At the HSE06+D3 level, CdInSbTe [R3m] shows a calculated band gap of 1.00 eV.

According to r²SCAN, a neutral Hf vacancy in ScHfZn4 [F-43m] (Hf-rich) has a formation energy of 1.34 eV.

According to r2SCAN+rVV10, K2Y3Cu4Sn4 [R-3m] has a volume of 27.1 Å³/atom.

At the r²SCAN level, a (010) slab of La7Sc8ThO24 [P-1] shows a work function of 2.74 eV.

According to HSE06, as a correction to r2SCAN+rVV10, a (001) slab of W3Mo6Se4S38 [C2] (against: water) has an ionisation energy by HSE06 of 6.09 eV and an electron affinity by HSE06 of 3.78 eV.

According to the study of a defect (r2SCAN, against HSE06's band edges), Zr on Nb's site in LiCu2NbS4 [P31] has a defect's formation energy in mid-gap, under the growth that favours it of 1.54 eV.

At the r²SCAN level, a (001) slab of Zr3H5 [C2/m] shows a work function of 3.61 eV.

According to r2SCAN+rVV10, HgZnBe2Te4 [I-4] has a density of 6.25 g/cm³, an energy above competing phases of 15 meV/atom and a cohesive energy of 2.92 eV/atom.

According to HSEsol, ordered Mg0.5Hg0.5O [R-3m] has a calculated least direct gap of 3.64 eV, a calculated band gap with spin-orbit coupling of 3.02 eV, a density of 8.20 g/cm³ and an energy above competing phases of 10 meV/atom.

According to HSE06, double perovskite La2MgPtO6 has a calculated least direct gap of 3.90 eV and a calculated band gap with spin-orbit coupling of 3.82 eV.

According to r²SCAN, Pd5Tl3 [Cmcm] has a density of 12.92 g/cm³, an energy above competing phases of 11 meV/atom, a cohesive energy of 3.60 eV/atom and a states at Fermi level of 0.35 per eV per atom.

According to HSE06, LaNdO3 [P3m1] has a formation energy of -3.47 eV/atom.

According to r²SCAN, La2Y2O4TeF2 [I4/mmm] has a shear modulus of 44 GPa and a Young's modulus of 115 GPa.

At the r²SCAN level, SrCe2O4 [Cc] (remark: the magnetic order is undecided) shows a net magnetic moment of 0.29 μB/atom.

At the r2SCAN+rVV10 level, Sr3Nb2O7 [I4/mmm] shows a bulk modulus of 162 GPa.

At the r²SCAN level, MgNiPt5Au3 [Pmm2] (remark: the magnetic order is undecided) shows a largest atomic moment of 1.13 μB, a magnetisation of 0.00 T, a size of the spin polarisation at Fermi level of 0.00 % and a lead of parallel spins over the best other order of -2 meV per magnetic atom.

According to r²SCAN, a (001) slab of Ag3CuS3 [P21/m] has a work function of 5.60 eV.

According to HSE06 with spin-orbit coupling where it matters, over all directions, SnO(SO4) [C2/c] has a mean electron effective mass of 0.61 m_e.

At the HSE06 level, SrMg2Br6 [P-31m] shows a calculated least direct gap of 5.42 eV.

According to r²SCAN, a (001) slab of WPt3 [Cm] has a surface energy of 2.31 J/m2.

As measured, BaCuScS3 (Cmcm) has a band gap of 2.06 eV (powder, diffuse reflection spectroscopy). At the HSE06 level, BaCuScS3 [Cmcm] shows a calculated least direct gap of 2.00 eV.

According to r²SCAN, Pt2In2O7 [Fd-3m] has a density of 9.73 g/cm³, an energy above competing phases of -113 meV/atom and a cohesive energy of 4.55 eV/atom.

At the r2SCAN+rVV10 level, GeAs2O7 [P1] shows an electrons' distance to the next band at their edge of 2.53 eV, a holes' least distance to the next band, among the states near their edge of 0.02 eV, a hole mass in the lightest direction of 3.20 mₑ, a hole mass in the heaviest direction of 24.25 mₑ, a distance from the holes' edge to the other spin's of 0.00 eV and a holes' distance to the next band at their edge of 0.26 eV.

According to r²SCAN, Na4GaVN4 [P21/c] has a formation energy of -0.54 eV/atom.